compound & symmetry & theory & remark & result & experiment \\
\hline
Cs$_2$PtF$_2$Br$_2$ & Pmm2, #25 & SevenNet-0 (machine-learned potential) & - & Hill-averaged shear modulus G$_H$ 4.52 GPa; aggregate Young's modulus Y (VRH) 11.72 GPa; Poisson's ratio ν$_H$ in the Hill approximation 0.297; polycrystalline longitudinal elastic wave velocity v$_l$ 1.874 km s⁻¹; v$_t$ (polycrystal) 1.007 km s⁻¹; elastic-constant Debye temperature T$_D$ 102.3 K & - \\
CaAgO$_2$ & C2/m, #12 & MACE-MPA-0 (machine-learned potential) & doubtful & Hill-averaged shear modulus G$_H$ 26.57 GPa; aggregate Young's modulus Y (VRH) 72.33 GPa; Γ-point frequency of the computational cell's topmost phonon branch 415.6 cm^-1; Poisson's ratio ν$_H$ in the Hill approximation 0.361; polycrystalline longitudinal elastic wave velocity v$_l$ 4.755 km s⁻¹; v$_t$ (polycrystal) 2.217 km s⁻¹ & - \\
K$_5$PS & P4/mmm, #123 & PBEsol & - & Hill-averaged shear modulus G$_H$ 11.43 GPa; aggregate Young's modulus Y (VRH) 28.40 GPa; elastic stiffness c11 37.22 GPa; elastic stiffness c12 6.24 GPa; elastic stiffness c13 12.90 GPa & - \\
OsP$_4$ & C222$_1$, #20 & LDA+U & - & Hill-averaged shear modulus G$_H$ 118.8 GPa; aggregate Young's modulus Y (VRH) 292.1 GPa; Poisson's ratio ν$_H$ in the Hill approximation 0.229; polycrystalline longitudinal elastic wave velocity v$_l$ 7.050 km s⁻¹; v$_t$ (polycrystal) 4.181 km s⁻¹ & - \\
ordered Hf$_{0.5}$Ti$_{2.5}$MoGa$_2$ & C2/m, #12 & SevenNet-0 (machine-learned potential) & - & Hill-averaged shear modulus G$_H$ 15.44 GPa; aggregate Young's modulus Y (VRH) 44.65 GPa; Γ-point frequency of the computational cell's topmost phonon branch 219.2 cm^-1; excess enthalpy over a mechanical mixture of Cmmm Ti$_3$MoGa$_2$ and Cmmm Hf$_3$MoGa$_2$ 25.36 meV per atom; Poisson's ratio ν$_H$ in the Hill approximation 0.446; polycrystalline longitudinal elastic wave velocity v$_l$ 4.596 km s⁻¹ & - \\
Cs$_2$Sr$_2$PBi & P4mm, #99 & SevenNet-l3i5 (machine-learned potential) & - & Hill-averaged shear modulus G$_H$ 3.29 GPa; aggregate Young's modulus Y (VRH) 9.27 GPa; elastic stiffness c11 28.70 GPa; elastic stiffness c12 6.21 GPa; elastic stiffness c13 15.05 GPa; elastic stiffness c33 28.77 GPa & - \\
ZrPdP & P$\bar{6}$2m, #189 & PET-OMat-S (machine-learned potential) & - & Hill-averaged shear modulus G$_H$ 66.62 GPa; aggregate Young's modulus Y (VRH) 174.7 GPa; elastic stiffness c11 229.4 GPa; elastic stiffness c12 102.2 GPa; elastic stiffness c13 126.2 GPa; elastic stiffness c33 217.7 GPa & - \\
RuCu$_3$ & Pmmm, #47 & PET-MAD-S 1.6 (machine-learned potential) & - & Hill-averaged shear modulus G$_H$ 62.90 GPa; aggregate Young's modulus Y (VRH) 168.3 GPa; Poisson's ratio ν$_H$ in the Hill approximation 0.338; polycrystalline longitudinal elastic wave velocity v$_l$ 5.077 km s⁻¹; v$_t$ (polycrystal) 2.513 km s⁻¹; elastic-constant Debye temperature T$_D$ 365.2 K & - \\
Ga$_2$BiSb & P$\bar{4}$m2, #115 & PBEsol & - & Hill-averaged shear modulus G$_H$ 24.58 GPa; aggregate Young's modulus Y (VRH) 62.65 GPa; Γ-point frequency of the computational cell's topmost phonon branch 203.7 cm^-1; excess enthalpy over a mechanical mixture of F$\bar{4}$3m GaSb and F$\bar{4}$3m GaBi 6.882 meV per atom; Poisson's ratio ν$_H$ in the Hill approximation 0.275; polycrystalline longitudinal elastic wave velocity v$_l$ 3.491 km s⁻¹ & - \\
RuCo$_2$Ni$_2$ & R$\bar{3}$m, #166 & MACE-MPA-0 (machine-learned potential) & - & Hill-averaged shear modulus G$_H$ 111.4 GPa; aggregate Young's modulus Y (VRH) 285.9 GPa; elastic stiffness c11 404.8 GPa; elastic stiffness c12 166.2 GPa; elastic stiffness c13 111.8 GPa; elastic stiffness c33 391.4 GPa & - \\
Pd$_2$AuZn$_6$ & P$\bar{6}$2m, #189 & MACE-MPA-0 (machine-learned potential) & - & Hill-averaged shear modulus G$_H$ 22.35 GPa; aggregate Young's modulus Y (VRH) 62.44 GPa; elastic stiffness c11 151.0 GPa; elastic stiffness c12 111.8 GPa; elastic stiffness c13 68.92 GPa; elastic stiffness c33 124.5 GPa & - \\
CuAgHgSnSe$_4$ & I$\bar{4}$, #82 & PET-MAD-S 1.6 (machine-learned potential) & - & Hill-averaged shear modulus G$_H$ 16.17 GPa; aggregate Young's modulus Y (VRH) 43.95 GPa; Γ-point frequency of the computational cell's topmost phonon branch 213.8 cm^-1; excess enthalpy over a mechanical mixture of I$\bar{4}$2m Cu$_2$HgSnSe$_4$ and I$\bar{4}$2m Ag$_2$HgSnSe$_4$ -2.605 meV per atom; Poisson's ratio ν$_H$ in the Hill approximation 0.359; polycrystalline longitudinal elastic wave velocity v$_l$ 3.408 km s⁻¹ & - \\
ordered AgHgPSe$_{1.5}$S$_{2.5}$ & P1, #1 & PET-OMAD-S+D3(BJ) (machine-learned potential) & - & Hill-averaged shear modulus G$_H$ 18.82 GPa; aggregate Young's modulus Y (VRH) 49.58 GPa; Γ-point frequency of the computational cell's topmost phonon branch 528.1 cm^-1; excess enthalpy over a mechanical mixture of Pc AgHgPS$_4$ and Pc AgHgPSe$_4$ 0.646 meV per atom; Poisson's ratio ν$_H$ in the Hill approximation 0.317; polycrystalline longitudinal elastic wave velocity v$_l$ 3.400 km s⁻¹ & - \\
Mo$_2$NiSi$_2$ & P4/mbm, #127 & PET-OMat-S (machine-learned potential) & - & Hill-averaged shear modulus G$_H$ 95.83 GPa; aggregate Young's modulus Y (VRH) 250.2 GPa; elastic stiffness c11 293.8 GPa; elastic stiffness c12 160.0 GPa; elastic stiffness c13 170.0 GPa; elastic stiffness c33 348.0 GPa & - \\
L12 Pd3Sn & Pm-3m & PBEsol & - & Hill-averaged shear modulus G$_H$ 67.00 GPa; aggregate Young's modulus Y (VRH) 178.7 GPa; elastic stiffness c11 245.6 GPa; elastic stiffness c12 146.0 GPa; elastic stiffness c44 81.69 GPa; Γ-point frequency of the computational cell's topmost phonon branch 214.3 cm^-1 & - \\
chalcopyrite AgGaSe$_2$ & - & PBEsol & - & Hill-averaged shear modulus G$_H$ 18.55 GPa; aggregate Young's modulus Y (VRH) 50.50 GPa; elastic stiffness c11 79.06 GPa; elastic stiffness c12 53.80 GPa; elastic stiffness c13 52.13 GPa; elastic stiffness c33 70.97 GPa & C11 = 80.1 GPa (inelastic neutron scattering), C12 = 51.6 GPa (inelastic neutron scattering), C13 = 52.6 GPa (inelastic neutron scattering), C33 = 70.7 GPa (inelastic neutron scattering) \\